Simulation summary

LaYAl2O6 [#155], (0001) biaxial strain, ε = +2.4% by HSE06@PBE → calculated smallest direct gap 6.788 eV
PbZnSb4O12 [P-31m] by SevenNet-l3i5 (machine-learned potential) → Hill shear modulus 42.17 GPa, VRH Young's modulus 111.1 GPa, stiffness matrix element C11 218.6 GPa, stiffness matrix element C12 116.7 GPa, stiffness matrix element C13 53.94 GPa, stiffness matrix element C33 109.7 GPa
Si2GeO6 [#5], under biaxial strain of +2.25% in the (001) plane, other dimensions fixed by revPBE+D3(BJ) → calculated smallest direct gap 4.723 eV
w-boron nitride, (11-20) biaxial strain, ε = +2% by PBEsol+D3(BJ) → softest optical mode frequency at q = 0 (negative if unstable) 464.4 cm-1, mean clamped-ion dielectric constant 4.671 [observed: unstrained BN (F-43m): electronic permittivity = 4.5]
PtNi4Cu5 [P4/mmm] by DFT (r2SCAN) → magnetization M 0.14 Bohr magnetons per atom
Ti5Cr2N7 [#12], C2/m-type order, 33% pairs of dissimilar atoms by DFT-PBEsol → density of states N(E) averaged over approximately EF ± 0.4 eV 0.461 states/eV per atom, degree of spin polarisation around EF 2.73 %, highest spin magnetic moment among all atomic sites 1.999 μB, configurational energy relative to the ordered C2/m structure containing 38% unlike pairs -2.012 meV per atom
WSi2 [P6422], on the lattice of CrSi2 by DFT-PBE → ⟨dNN⟩ 2.470 angstrom, mean distance d_avg of the 10 nearest atoms from the W site 2.522 angstrom
TiSiC2 [P3m1] by MACE-MPA-0 (machine-learned potential) → heat of formation -0.11 eV/atom
PbZn3Se2Te2 [#6] by DFT (r2SCAN) → directionally averaged hole effective mass (harmonic mean) 0.536 m0
Ba2V2O7 (barium divanadate) [#63] by PBE+U → calculated k-mesh bandgap (can be wider than the actual bandgap, values under 0.1 eV given as 0) 1.40 eV
SmO [#225], at a pressure of 12 GPa by PET-OMat-S (machine-learned potential) → V/N 14.1 Å³/atom [observed: SmO (Fm-3m) at ambient pressure: volume = 15.52 Å³/atom (diffraction)]
InGa2AlS6 [#146] by MACE-MPA-0 (machine-learned potential) → softest optical mode frequency at q = 0 (negative if unstable) 64.27 cm-1
Hf2N2S [#194] by RPBE → directionally averaged hole effective mass (harmonic mean) 0.445 m0
rhombohedral BaTiO3 [R3m], +2% biaxial strain in the (0001) plane, other dimensions held by PET-OMat-S (machine-learned potential) → E_strain 8.659 meV per atom, mean in-plane stress σ∥ (positive = tensile) 4.814 GPa
AlGaP2 [#115] by DFT-PBEsol → heat of formation -0.49 eV/atom
BC8 elemental silicon by DFT-PBE → compression modulus 83 GPa [observed: bulk modulus = 117 GPa (Si-III (bc8), pressure derivative fixed at 5, compression)]